Calculated properties

Crystal; Space group; Case; Method; V/N [A^3/atom]; experiment
Bi2TeSe6; C2; -; r2SCAN+rVV10; 28; -
BaFeTe3; P-1; -; r2SCAN; 36; -
Co2AlS4; Fd-3m, No. 227; -; PBEsol; 15; -
Pd2HfO5; Imm2, No. 44; -; r2SCAN; 13; -
InVO4; P21/m; no spin; r2SCAN; 10; InVO4 (Cmcm): volume = 13.53 Å³/atom (diffraction)
La3Rh2Pt; Pnma, No. 62; -; r2SCAN; 24; -
Ag3Mn(NO3)F6; P1; -; r2SCAN; 13; -
NaHgAs; P6_3mc, No. 186; -; r2SCAN+rVV10; 22; -
BiCoGeO5; Pbam, No. 55; -; r2SCAN+U+rVV10; 11; -
ZnMnO2; R-3m, No. 166; -; r2SCAN+U; 10; -
MgFeCu2; P4/nmm, No. 129; -; r2SCAN; 13; -
KNbSe2; P6_3/mmc, No. 194; -; r2SCAN+rVV10; 23; volume = 22.34 Å³/atom (diffraction)
CoAlB3O7(OH); Cmce; -; r2SCAN; 7; -
CoBr2; Pnnm, No. 58; -; r2SCAN+rVV10; 23; -
SrBeSi5; P2_1/c, No. 14; -; r2SCAN; 19; -
NiP2O6; C2/c, No. 15; -; r2SCAN+U; 12; -